Al6C3N2 (R-3m) by r2SCAN0 → calculated band gap 1.27 eV
Cs2SiH6 (Fm-3m), under uniaxial strain of -1% in the [001] direction by DFT-HSE06 → density 3.216 g/cm³, mean distance to the nearest neighbour 1.928 Å, shortest distance from Si to its first shell of neighbours 1.606 Å, longest distance from Si to its first shell of neighbours 1.607 Å, mean transverse strain 0.288 %
La2AsTe (P63/mmc) by DFT-PBEsol → volume 30.9 Å³ per atom
Ba4MnCuSi6 (barium manganese copper silicide) (Fmm2) by AM05 (remark: not the ground state) → density of states within about 0.4 eV of the Fermi level 0.554 states/eV per atom, spin polarisation near the Fermi level -25.09 %, largest spin moment on one atom 3.667 μB
Bi2GeO5 (Cmc21), under biaxial strain of -2% in the (100) plane by DFT-r2SCAN → electron effective mass 0.51 electron masses
Ta2SC (P63/mmc) by PET-MAD-S 1.6 (machine-learned potential) → bulk modulus 192 GPa
NiVSb2 (nickel vanadium antimonide) (P63/mmc) by DFT-r2SCAN → bulk modulus 120 GPa
CsRb3P2F10 (Pmm2) by DFT-PBEsol → bulk modulus 18 GPa
Ti5Pb intermetallic (Cmmm) by DFT (LDA) (remark: doubtful: it includes the strain energy of another functional's geometry) → formation energy -0.05 eV per atom
MgNa2SiSe4 (I-42m) by DFT-PBEsol → elastic constant C13 24.77 GPa, elastic constant C33 55.99 GPa, elastic constant C44 0.48 GPa, Poisson's ratio (Hill average) 0.437
ordered Ga0.5Al0.5P (P63mc) by r2SCAN+D3(BJ) → formation energy -0.33 eV per atom
L12 YAl3 (Pm-3m) by DFT (LDA) → volume 18.3 Å³ per atom
Li2GaMnSe4 (P2/m), spins alternating (100) planes by DFT (LDA) → calculated band gap 0.00 eV
HfCrN (hafnium chromium nitride) (P4/nmm), under uniaxial strain of +2% in the [001] direction by DFT-PBEsol → volume 11.8 Å³ per atom
Ba2SrZr3O9 (barium strontium zirconium oxide) (Pmm2) by SCAN (remark: doubtful: the result may have an error that comes from the set-up or the analysis) → electron effective mass 0.53 electron masses
W3MoCu2Ru10 intermetallic (P4/mmm) by PET-OMat-S (machine-learned potential) → bulk modulus 271 GPa
In2AlSb2As (P3m1) by BEEF-vdW → formation energy -0.15 eV per atom
GaB5P6 (P3m1), +1.5% biaxial strain in the (10-10) plane by GFN1-xTB (tight binding) → volume 13.9 Å³ per atom
La3GeN2 (I4/mmm) by PET-OMat-S (machine-learned potential) → volume 24.1 Å³ per atom
ordered GaTe0.25S0.75 (Pm), P1 ordering, 39% unlike pairs by PBEsol+D3(BJ) (remark: doubtful: it includes the strain energy of another functional's geometry) → energy relative to the Cm order -0.668 meV/atom
Sc6As4TeS (C2/m), under uniaxial strain of +1% in the [001] direction by DFT-HSE06 → density of states within about 0.4 eV of the Fermi level 0.285 states/eV per atom
CdPb3Zn2O6 (cadmium lead zinc oxide) (Cmm2) by rev-vdW-DF2 → volume 17.5 Å³ per atom
SnPTe3 (P21/m) by PET-OMAD-S (machine-learned potential) → volume 28.8 Å³ per atom
C10H8BrN3O2 (P21/m), under biaxial strain of +1% in the (001) plane by r2SCAN+D3(BJ) → calculated band gap 2.57 eV
Mn2SbBi (R-3m) by rSCAN (remark: doubtful: it includes the strain energy of another functional's geometry) → formation energy -0.06 eV per atom
GaSCl (Amm2), -0.75% biaxial strain in the (001) plane by r2SCAN+D4 → hole mass (harmonic mean over directions) 1.598 m_e, energy relative to the unstrained cell 0.801 meV/atom, mean in-plane stress, positive in tension -0.637 GPa
Nb2Ti2BiSb (I4mm) by r2SCAN-L → density of states within about 0.2 eV of the Fermi level 0.729 states/eV per atom
ZrRuSi (zirconium ruthenium silicide) (P21/m) by DFT-HSE06 → volume 15.9 Å³ per atom; vs experiment: ZrRuSi (P-62m): volume 15.78 Å³/atom (diffraction)
ScTlSe2O8 (P-3m1) by BLYP → formation energy -1.14 eV per atom
tetradymite-type Sb2SeTe2 by r2SCAN+D3(BJ) → lattice constant a 4.196 Å, lattice constant c 30.31 Å, density 6.227 g/cm³, mean distance to the nearest neighbour 2.984 Å, shortest distance from Te to its first shell of neighbours 2.978 Å, longest distance from Te to its first shell of neighbours 2.978 Å; vs experiment: a = 4.188, c = 29.937 Å (302 K, diffraction)
CoNi4Al5 intermetallic (P3m1), under biaxial strain of -2.4% in the (0001) plane by PBEsol+DMFT → largest lasting moment of a d shell in the paramagnet 0.504 μB, largest instantaneous moment of a d shell 1.494 μB, mass enhancement of the quasiparticles 1.567
YIn2Ga2N5 (yttrium indium gallium nitride) (Immm), at the lattice parameters of ScIn2Ga2N5 by TM → calculated band gap 1.06 eV